DFT results

Q: What does AM05 give for neutral Al on the Cu site in NiCuAl (Imm2) (27-atom cell)?
A: The density of states within about 0.4 eV of the Fermi level is 0.432 states/eV per atom.

Task: estimate the PBE+D3(BJ) result for a 2D slab of HfTaPtSe₆ (Cm) (2 layers).
Answer: cleavage energy 0.51 J/m2

Task: estimate the DFT (PBE) result for the (110) surface plane of LuReNiAl (F4̄3m) (6.7 Å film).
Answer: work function 3.76 eV

Q: What does DFT (PBEsol) give for the (001) surface plane of rock-salt NbC (9.0 Å film)?
A: The density of states within about 0.2 eV of the Fermi level is 0.400 states/eV per atom.

Task: estimate the DFT (PBE) result for the (001) surface of ZnBi (Pbca) (4.1 Å film).
Answer: ionization energy 3.92 eV

As measured, bulk GeS (Pnma) has a smallest direct gap of 1.59 eV (single crystal, 295 K, photoreflectance).
Task: estimate the HSE03 result for a 2D slab of orthorhombic GeS (Pnma) (3 layers).
Answer: calculated smallest direct gap 1.819 eV

Q: What does DFT (PBE) give for a neutral Hf-site vacancy in HfNbAlC (P3̄m1) (32-atom cell, from the pure elements)?
A: The defect formation energy is 5.66 eV.

Q: What does PBE+D3(BJ) give for As replacing Se in Hg₃SeTe₂ (I4̄m2) (1 in 5) (remark: doubtful)?
A: The net spin moment of the cell is 0.407 μB and the largest spin moment on one atom is 0.096 μB.

Task: estimate the DFT (PBE) result for As substituting for P (site 4 of 4) in Ga3P2Sb (P3m1) (1 in 12).
Answer: lattice constant a 4.059 Å, lattice constant c 20.13 Å, mean distance from the doped site to its 4 nearest neighbours 2.514 Å and change in volume per atom 0.692 %

Task: estimate the DFT (PBEsol) result for OsSbSe (P2₁/c).
Answer: volume 19.8 Å³/atom

Task: estimate the PBE+D3(BJ) result for a 2D slab of 3R-NbS₂ (R3m) (1 layer).
Answer: work function 6.04 eV

Q: What does DFT (PBEsol) give for β-ZrSi (Cmcm) (remark: doubtful)?
A: The mean Fermi velocity is 4.866 10⁵ m/s.

Task: estimate the r2SCAN meta-GGA result for a neutral N-site vacancy (next to 2 Ti and 4 Zr) in Zr₃TiN₂ (Amm2) (24-atom cell).
Answer: density of states within about 0.4 eV of the Fermi level 0.584 states/eV per atom

Q: What does HSE06@PBE give for the (112̄0) surface plane of AlBN₂ (P3m1) (5.7 Å film)?
A: The ionization energy is 5.95 eV.

Task: estimate the r²SCAN+rVV10 result for the (100) surface plane of Pb₄SnS₄Se (I4mm) (8.5 Å film).
Answer: ionization energy 4.79 eV

When MnO2 (P42/mnm) is measured, the band gap is 0.26 eV (powder).
Task: estimate the DFT (PBEsol) result for MnO₂ (P4₂nm).
Answer: calculated widest gap near the Fermi level 0.227 eV and calculated gap between filled and empty levels 0.227 eV

Task: estimate the r2SCAN meta-GGA result for BaPd2Bi2 (P4/mmm).
Answer: volume 27.8 Å³/atom

Task: estimate the revPBE result for the (100) surface plane of HfTiSi₂ (Pmn2₁) (7.4 Å film).
Answer: density of states within about 0.2 eV of the Fermi level 0.616 states/eV per atom

Task: estimate the HSE03 result for AlIn₂Ga₃As₆ (Cm).
Answer: calculated band gap 0.79 eV

Q: What does SevenNet-0 (machine-learned potential) give for the (001) surface plane of SnF₂ (P4₁2₁2) (8.5 Å film)?
A: The surface energy is 0.03 J/m2.

Task: estimate the r2SCAN meta-GGA result for Pd₄SiGe₃ (I4mm).
Answer: lattice constant a 4.915 Å, lattice constant c 10.17 Å, density 9.075 g/cm³, mean distance to the nearest neighbour 2.520 Å and mean distance from Pd to its 6 nearest neighbours 2.586 Å

Task: estimate the r2SCAN meta-GGA result for HfZrTi₂O₈ (I4̄).
Answer: volume 10.7 Å³/atom

Q: What does PW91 give for the (0001) surface of W4Cr (R-3m) (13.5 Å film)?
A: The density of states within about 0.2 eV of the Fermi level is 0.718 states/eV per atom.

Q: What does DFT (PBEsol) give for Li₂PbGeS₄ (I4̄2m)?
A: The volume is 20.2 Å³/atom.

Task: estimate the PBEsol+D3(BJ) result for a 2D slab of BiSbSeTe₂ (R3m) (2 layers).
Answer: hole mass (harmonic mean over directions) 0.257 m_e

Q: What does optB88-vdW give for LiAg3 (Pm-3m)?
A: The density of states within about 0.4 eV of the Fermi level is 0.289 states/eV per atom.

Task: estimate the DFT (PBEsol) result for WSeTe (Pm).
Answer: calculated band gap 0.85 eV

Q: What does SevenNet-0+D3(BJ) (machine-learned potential) give for Si replacing P in Li₃PS₄ (Fmm2) (under -0.75% of biaxial strain in the (110) plane (on the ordered crystal's own axes), 1 in 4)?
A: The substitution energy is -0.79 eV.

Experiment gives SnS2 (P-3m1) an ionisation energy of 6.44 eV (single crystal, 300 K, slight surface contamination, possible band bending, XPS).
Q: What does DFT-LDA give for a 2D slab of 2H-SnS₂ (P3̄m1) (2 layers)?
A: The ionization energy is 6.88 eV.

Task: estimate the PET-OMat-S (machine-learned potential) result for NaLi5S6 (Amm2).
Answer: volume 17.9 Å³/atom

Task: estimate the PET-OMat-S (machine-learned potential) result for a neutral Re-site vacancy in cubic ReO₃ (32-atom cell, Re-rich).
Answer: defect formation energy 10.41 eV

Task: estimate the DFT (PBE) result for the (010) surface plane of ZrPtSi (Pnma) (5.9 Å film).
Answer: surface energy 2.22 J/m2